First-principles data

At the r2SCAN level, orthorhombic AlYbO3 (remark: the magnetic order is undecided) shows a largest atomic moment of 0.93 μB, a magnetisation of 0.23 T and a lead of parallel spins over the best other order of 1 meV per magnetic atom. In experiments on it, the saturation moment per atom is 0.76 μB (2 K, angle-dependent magnetisation at 5 T).
At the r2SCAN level, Hf4AlC2N [P63mc] shows a density of 11.38 g/cm³, an energy above competing phases of 52 meV/atom, a cohesive energy of 7.27 eV/atom and a states at Fermi level of 0.52 per eV per atom.